DFT results

Formula	Symmetry	System	Method	Remark	Result	observed
Mg2CrAu	P4/mmm, No. 123	-	r2SCAN	-	largest atomic moment 3.50 μB; magnetisation 0.24 T; size of the spin polarisation at Fermi level 5 %	-
InTi2Se4	Fd-3m, No. 227	double counting: fixed, bands: pbesol, kelvin: 600	PBEsol+DMFT at 600 K with a fixed double counting, paramagnetic	-	paramagnet's gap by DMFT 0.0 eV; mass enhancement by DMFT 2.30; electronic heat capacity coefficient γ by DMFT, per formula unit 49.8 mJ/(mol K²); paramagnet's largest lasting local moment along one axis by DMFT 1.05 μB; largest instantaneous local moment along one axis by DMFT 1.73 μB	-
niobium oxide phosphate	Ima2, No. 46	-	r2SCAN	-	net magnetic moment 0.00 μB/atom	-
GeV2O5	C2/c, No. 15	-	r2SCAN	-	net magnetic moment 0.50 μB/atom	-
ScTa6Ge	Pmmm, No. 47	-	r2SCAN	-	formation energy -0.09 eV/atom	-
Nd2Cu4PdO8	P4/mmm, No. 123	-	HSE06	4f levels left out	theoretical band gap 0.42 eV	-
MgAlNbWN4	Pmma	-	HSE06	-	theoretical band gap 1.24 eV	-
MnFeO2(OH)	I4_1/a, No. 88	-	r2SCAN+U+rVV10	-	theoretical least direct gap 1.87 eV	-
LiHgGa3Sb4	P-43m, No. 215	-	r2SCAN+rVV10	-	density 6.07 g/cm³; cohesive energy 2.69 eV/atom; states at Fermi level 0.003 per eV per atom	-
HfTi3N	Pmn2_1, No. 31	-	r2SCAN	-	shear modulus 62 GPa; Young's modulus 163 GPa	-
MAB phase manganese aluminium boride	-	-	r2SCAN	-	density 5.49 g/cm³; cohesive energy 4.88 eV/atom; states at Fermi level 0.36 per eV per atom	-
TbTiTaN4	Pbca, No. 61	-	r2SCAN	-	volume 11.5 Å³/atom	-
AlAsF6	R-3	-	the RPA on formation and cohesion (on r2SCAN's orbitals)	-	formation energy by the RPA -2.81 eV per atom; cohesive energy by the RPA 4.11 eV per atom	-
GdBi3O6	P2/c, No. 13	-	r2SCAN+rVV10	-	volume 17.2 Å³/atom	-
Mg3VN2Se2	P2_1, No. 4	-	r2SCAN+rVV10	-	theoretical least direct gap 0.74 eV	-
Ti3S	Cmcm, No. 63	-	r2SCAN	-	bulk modulus 149 GPa	-
AuScTe3	C2/m, No. 12	-	r2SCAN+rVV10	-	net magnetic moment 0.00 μB/atom	-
Ti6Ni5Ga	P-1, No. 2	(12-3) facet	r2SCAN	-	work function 4.09 eV	-
Fe3Al4Si	C2/c	-	r2SCAN	-	formation energy -0.03 eV/atom	-
In2SiSe5	P2_1/c, No. 14	-	r2SCAN+rVV10	-	volume 28.7 Å³/atom	-
CuInO	P3, No. 143	-	r2SCAN	-	volume 13.8 Å³/atom	-
Ca2SnS4	I-4, No. 82	(121) facet	r2SCAN+rVV10	-	surface energy 0.51 J/m2	-
Mg2Pd3Ti2O12	P-1, No. 2	-	r2SCAN+U	-	mean linear thermal expansion at 300 K in the full quasi-harmonic approximation by r2SCAN+U 8.2 10⁻⁶/K; share of the positive part of the expansion at 300 K that modes with a negative Grüneisen parameter cancel, by r2SCAN+U 0.00 %; lowest thermal expansion in any direction at 300 K by r2SCAN+U 3.6 10⁻⁶/K; highest thermal expansion in any direction at 300 K by r2SCAN+U 15.3 10⁻⁶/K	-
Sc2V3Sb4	Cm, No. 8	-	r2SCAN+rVV10	-	net magnetic moment 0.02 μB/atom	-
MnAl3Ge	Cmcm	-	r2SCAN	-	formation energy -0.06 eV/atom	-
lanthanum(III) oxide	R-3c, No. 167	-	r2SCAN	-	volume 17.6 Å³/atom	La2O3 (Ia-3): volume 18.62 Å³/atom (diffraction)
nickel(II) tellurite	R-3, No. 148	-	r2SCAN+U	-	density 5.12 g/cm³; energy above competing phases 18 meV/atom	-
Mg2Zn2SiN4	Cmc2_1, No. 36	-	r2SCAN	-	volume 11.4 Å³/atom	-
aluminium diboride	P6/mmm, No. 191	-	r2SCAN	-	volume 8.5 Å³/atom	-
Pt3CTe	P-1, No. 2	-	r2SCAN+rVV10	-	density 14.10 g/cm³; energy above competing phases 114 meV/atom; cohesive energy 5.75 eV/atom; states at Fermi level 0.55 per eV per atom	-
Fe2CoPd	Fm-3m, No. 225	(331) facet	r2SCAN	-	surface energy 2.00 J/m2	-
manganese monoxide	C2/c, No. 15	-	HSE06	-	theoretical band gap 1.77 eV	MnO (Fm-3m): band gap 3.7 eV